Simulation summary

When tetragonal BaLaGa (P4/nmm) is calculated with r2SCAN+rVV10, the atomic volume is 36.1 Å^3/atom.

When Ba3SiF (C2/m) is calculated with r2SCAN+rVV10, the atomic volume is 36.5 Å^3/atom.

We ran r2SCAN+rVV10 on monoclinic Ca(NH$_{2}$SO$_{3}$)$_{2}$·4H$_{2}$O (C2/c) and found that its atomic volume is 9.0 Å^3/atom.

We ran r2SCAN+rVV10 on orthorhombic GaSeCl (Pmn2$_{1}$) and found that its atomic volume is 25.6 Å^3/atom.

We ran r2SCAN+rVV10 on a random alloy of ScSb0.5As0.5 (Fm-3m) and found that its atomic volume is 22.7 Å^3/atom.

We ran DFT (r2SCAN) on tetragonal Ba$_{4}$Zr$_{3}$O$_{10}$ (I4/mmm) and found that its atomic volume is 15.7 Å^3/atom.

When a random alloy of Y$_{0.375}$Lu$_{0.625}$VO$_{3}$ (Pnma) is calculated with r2SCAN+U, the atomic volume is 11.1 Å^3/atom.

When a random alloy of In0.892Ga0.108P (F-43m) is calculated with r2SCAN+rVV10, the atomic volume is 24.9 Å^3/atom.

We ran DFT (r2SCAN) on monoclinic TaVO$_{5}$ (P2$_{1}$/c) and found that its atomic volume is 16.3 Å^3/atom. When TaVO5 (Pnma) is measured, the volume is 16.19 Å³/atom (diffraction).

We ran r2SCAN+rVV10 on Bi5O7Br (Cmce) and found that its atomic volume is 18.7 Å^3/atom. In experiments on it, the volume is 18.86 Å³/atom (293 K, diffraction).

We ran DFT (r2SCAN) on BaSi(PO4)2 (C2/m) and found that its atomic volume is 12.5 Å^3/atom.

When a random alloy of Cu$_{2}$Zn$_{0.75}$Mn$_{0.25}$SiSe$_{4}$ (Pmn2$_{1}$) is calculated with DFT (r2SCAN), the atomic volume is 21.3 Å^3/atom.